Simulation summary

shandite Sn2Co3S2
functional: MACE-MPA-0 (machine-learned potential)
cell volume per atom: 15.5 Å³ per atom
measured: volume = 15.54 Å³/atom (diffraction)

TiCo3 [I4/mmm]
functional: PBE
electronic density of states near the Fermi level (within about 0.2 eV): 1.264 states/eV per atom
mean Fermi speed: 2.202 10⁵ m/s
electron spin polarization in an energy window around EF: -67.92 %
highest spin moment of any atom: 1.221 μB